Calculated properties

Formula  Space group  Case  expt.  Method  Remark  Result
cubic Pb2HfTiO6  Fm-3m  -  -  PBEsol  -  lattice constant a 8.030 Å; density 9.452 g/cm³; mean distance to the nearest neighbour 2.141 Å; shortest distance from Ti to its first shell of neighbours 1.953 Å; longest distance from Ti to its first shell of neighbours 1.953 Å
tetragonal NbOF2  P4/mmm  -  -  SCAN  -  density of states within about 0.2 eV of the Fermi level 0.512 states/eV per atom; mean Fermi velocity 4.001 10⁵ m/s
SbTeI  P21/c  -  SbTeI (orthorhombic): density = 5.96 g/cm³ (X-ray density)  PBE+D3(BJ)  -  density 5.752 g/cm³; mean distance to the nearest neighbour 2.919 Å; lattice constant b 8.513 Å; lattice constant c 7.436 Å; β of the conventional cell 110.6 °; mean distance from the Sb site to its 4 nearest neighbours 3.017 Å
GeSSe  -  sheet, on the lattice of TiSSe  -  r2SCAN  doubtful  work function 5.56 eV
rhombohedral MgZn5S6  R3  -  -  SevenNet-0 (machine-learned potential)  -  bulk modulus 67 GPa
L12 AgPt3  -  under uniaxial strain of -1.5% in the [001] direction  unstrained AgPt3 (Pm-3m): volume = 14.83 Å³/atom (diffraction)  PBEsol  -  volume 15.2 Å³ per atom
orthorhombic ordered Si0.5Ge0.5  Pmma  under uniaxial strain of +2.4% in the [001] direction  -  Tersoff (force field)  -  lowest optical phonon at the zone centre (negative if imaginary) 182.6 cm⁻¹
orthorhombic Cu6SnPb  Pmm2  -  -  PET-MAD-S 1.6 (machine-learned potential)  -  lowest optical phonon at the zone centre (negative if imaginary) 70.58 cm⁻¹